Calculated properties

Experiment gives Cs2Ag2TiS4 (P42/mcm) a = 6.024, c = 13.566 Å (153 K, X-ray diffraction). We ran HSE06 hybrid DFT on Cs2Ag2TiS4 in P42/mcm and found that its lattice constant a is 6.098 angstrom and its lattice parameter c is 13.867 angstrom.
When Ti2Ag (I4/mmm) is measured, a = 2.95 Å (MoSi2 type (C11b)). We ran HSE06+D3 on tetragonal Ti2Ag in No. 139 and found that its lattice constant a is 2.882 angstrom and its lattice parameter c is 11.594 angstrom.
In the lab, CePO4 (P21/c) shows b = 7.016 Å (diffraction, on the paper's own axes). When monoclinic CePO4 in No. 14 is calculated with DFT-LDA, the lattice constant a is 6.367 angstrom, the lattice parameter b is 6.916 angstrom, the lattice parameter c is 8.100 angstrom and the ∠(a, c) is 126.61 deg.
As measured, MgO (Fm-3m) has a = 4.211 Å (rock salt). When MgO in Fm-3m is calculated with SCAN, the lattice constant a is 4.185 angstrom.
As measured, TaN (Fm-3m) has a = 4.344 Å (NaCl type). We ran DFT-LDA on delta-TaN in No. 225 and found that its lattice constant a is 4.348 angstrom.
Experiment gives LiB3O5 (Pna21) a = 8.46, b = 7.381, c = 5.17 Å (248 K, diffraction, on the paper's own axes). When LBO (LiB3O5) in No. 33 is calculated with rVV10, the lattice constant a is 8.395 angstrom, the lattice parameter b is 7.381 angstrom and the lattice parameter c is 5.241 angstrom.
Experimentally, Ni3Al (Pm-3m) has a = 3.57 Å (property table). When γ′-Ni3Al in Pm-3m is calculated with OFR2, the lattice constant a is 3.520 angstrom.
In the lab, NbIr (P4/mmm) shows a = 2.848, c = 3.863 Å (diffraction). We ran r2SCAN+rVV10 on tetragonal NbIr in No. 123 and found that its lattice constant a is 2.853 angstrom and its lattice parameter c is 3.860 angstrom.